DFT results

| Crystal | Space group | Case | Functional | Result | experiment |
|---|---|---|---|---|---|
| InAl2GaP3Sb | Pm | - | HSE06 | unit cell dimension a 7.027 Å; lattice parameter b 4.063 Å; unit-cell edge length c 7.053 Å; mass per unit volume 3.965 g/cm3; mean nearest-neighbour distance 2.427 Å | - |
| cubic NbMo | No. 221 | - | AM05 | volume 16.2 Å³ per atom | - |
| CaH2 | Fm-3m | -1% biaxial strain in the (001) plane | r2SCAN | volume 13.1 Å³ per atom | unstrained CaH2 (Pnma): volume = 11.98 Å³/atom (diffraction) |
| Ba6Mo2N6O | R-3 | - | PBEsol+DMFT | largest persistent d-electron local moment in the paramagnet 0.031 μ_B; largest unscreened (instantaneous) d-shell local moment 1.630 μ_B | - |
| hexagonal ZrZn2Ga | No. 194 | - | PET-MAD-S 1.6 (machine-learned potential) | heat of formation -0.21 eV per atom | - |
| 15R-zinc sulfide | No. 160 | +1.5% uniaxial strain along [0001] | PBEsol | volume 19.4 Å³ per atom | unstrained ZnS (15-layer polytype, R3m): volume = 19.85 Å³/atom (diffraction) |
| TiRu2Ni | P4/mmm | - | PBEsol | volume 12.9 Å³ per atom | - |
| In3GaAl2PN5 | Cm | - | PBEsol | calculated band gap 0.00 eV | - |